Simulation summary

Crystal, Space group, System, Method, Remark, Maximum zone-center phonon frequency (no LO-TO splitting) [cm⁻¹], observed
In₂BN₃, "Cmc2₁, #36", -, PET-OMat-S+D3(BJ) (machine-learned potential), without LO-TO splitting, 847, -
Pt₃As₂Se₂, "I2₁3, #199", -, MACE-MPA-0 (machine-learned potential), without LO-TO splitting, 214, -
B20 RuGe, "P2₁3, #198", -, MACE-MPA-0+D3(BJ) (machine-learned potential), without LO-TO splitting, 291, -
plumbous oxide, "Pmn2₁, #31", -0.8% isotropic strain within the (010) plane, LDA, doubtful; without LO-TO splitting, 416, -
L12 Pt₃Al, -, -, EAM (force field), without LO-TO splitting, 274, -
In₄TiAlAs₅P, "Cm, #8", -, PET-OMat-S (machine-learned potential), without LO-TO splitting, 314, -
yttrium gallium aluminum nitride (YGa₂AlN₄), "Pm, #6", -, PET-MAD-S 1.6 (machine-learned potential), without LO-TO splitting, 752, -
titanium orthosilicate, "Cmmm, #65", "biaxially strained by +1.5% in the (001) plane, cell otherwise fixed", PBEsol, without LO-TO splitting, 813, -
α-quartz GeO2, P3221, -, MACE-MPA-0 (machine-learned potential), without LO-TO splitting, 851, highest zone-centre phonon 960 cm⁻¹ (Raman)
CdZnSe2, R3m, -, PET-OMAD-S (machine-learned potential), without LO-TO splitting, 210, -
InBN₂, "P4̄m2, #115", -, revPBE, without LO-TO splitting, 865, -
fluorite-type cobalt disilicide, -, -, LDA, without LO-TO splitting, 348, -
In₄SeS₃, "Pm, #6", -, PBEsol, without LO-TO splitting, 308, -
FePd6Ag, P4/mmm, -, PET-OMat-S (machine-learned potential), without LO-TO splitting, 210, -
BAs, P63/mmc, -0.5% biaxial strain in the (0001) plane, GFN1-xTB (tight binding), without LO-TO splitting, 877, "unstrained BAs (zinc blende, F-43m): highest zone-centre phonon 698 cm⁻¹ (single crystal, 294 K, Raman spectroscopy)"
strontium magnesium nitride (SrMg₂N₂), "P4mm, #99", -, SevenNet-l3i5 (machine-learned potential), without LO-TO splitting, 575, -